Calculated properties

PBE+D3(BJ) run on W2Ti2S3Se5 (P3m1) finished: cell volume per atom = 19.4 Å3/atom
DFT-PBE run on ZrC (Fm-3m), on the lattice of ZrN finished: near-Fermi-level density of states (DOS, window half-width ≈ 0.2 eV) = 0.142 states/eV per atom, Voigt–Reuss–Hill shear modulus = 192.5 GPa, Young's modulus E in the Hill approximation = 473.1 GPa, elastic modulus C11 = 615.0 GPa, elastic modulus C12 = 129.3 GPa, elastic modulus C44 = 164.7 GPa; vs expt.: unstrained ZrC (Fm-3m): shear modulus = 172 GPa (single crystal, 298 K, carbon-deficient, C/Zr 0.89-0.94), C44 = 159.3 GPa (single crystal, 298 K, carbon-deficient, ZrC0.89 to ZrC0.94); unstrained ZrC (cubic, Fm-3m): Young's modulus = 410 GPa, C12 = 98.7 GPa (single crystal, 298 K); unstrained ZrC (rock salt, Fm-3m): C11 = 472 GPa (single crystal)
DFT-PBEsol run on Li₆CoSb₂ (P6̄2m, No. 189) finished: formation energy from the elements = -0.14 eV per atom
DFT-PBEsol run on WZ aluminium arsenide finished: theoretical density = 3.705 g/cc, mean distance to the closest neighbouring atom = 2.455 Å, lattice parameter along the a axis = 4.004 Å, cell parameter along the c axis = 6.580 Å, average As-site bond length (4 nearest neighbors) = 2.457 Å; vs expt.: AlAs (F-43m): density = 3.7 g/cm³
DFT (LDA) run on SnSi₂O₆ (C2, No. 5), -1% [100] uniaxial strain finished: calculated minimum direct energy gap = 3.548 eV
PET-OMat-S (machine-learned potential) run on Co2CuIn (P3m1) finished: Voigt–Reuss–Hill shear modulus = 31.16 GPa, Young's modulus E in the Hill approximation = 85.81 GPa, elastic modulus C11 = 149.1 GPa, elastic modulus C12 = 101.4 GPa, elastic modulus C13 = 86.72 GPa, elastic modulus C33 = 202.0 GPa
PBE0@PBE run on GeSb₂S₄, free-standing 2D crystal, both in-plane lattice constants changed by -0.5% finished: calculated bandgap energy = 1.22 eV
SevenNet-0 (machine-learned potential) run on Fe₆PtNi (P4/mmm, No. 123), -1% [100] uniaxial strain finished: cell volume per atom = 12.3 Å3/atom
DFT-PBE run on nickel monoarsenide (Cmc2₁, No. 36) finished: cell volume per atom = 14.5 Å3/atom; vs expt.: volume = 14.27 Å³/atom (diffraction)
DFT-PBEsol run on Zr₄C₃N (R3̄m, No. 166), -1.5% equibiaxial strain in (0001) finished: out-of-plane strain normal to (0001) = 0.856 %
rev-vdW-DF2 run on Sn₂Si₄C₃Ge₃ (P3m1, No. 156) finished: lattice parameter along the a axis = 3.138 Å, cell parameter along the c axis = 23.48 Å, theoretical density = 5.009 g/cc, mean distance to the closest neighbouring atom = 2.182 Å, shortest C–X distance (X in the first shell) = 1.870 Å, d_max from C to its first coordination shell = 1.926 Å
DFT (LDA) run on CoNi₃Si₈ (R3̄m, No. 166) finished: cell volume per atom = 12.6 Å3/atom
DFT-PBE run on lutetium trifluoride (Pm3̄m, No. 221) finished: cell volume per atom = 19.2 Å3/atom
hybrid DFT (HSE06) run on MgZn₇S₆Se₂ (P3m1, No. 156), +3% equibiaxial strain in (0001) finished: calculated bandgap energy = 2.73 eV
DFT-PBEsol run on WReO₆ (P4/mmm, No. 123), at 8 gigapascals finished: lattice parameter along the a axis = 3.750 Å, cell parameter along the c axis = 7.502 Å, theoretical density = 7.337 g/cc, mean distance to the closest neighbouring atom = 1.868 Å, shortest W–X distance (X in the first shell) = 1.875 Å, d_max from W to its first coordination shell = 1.894 Å
LAK run on Ga₅PAs₃Sb (Cm, No. 8) finished: electron band mass = 0.08 m_e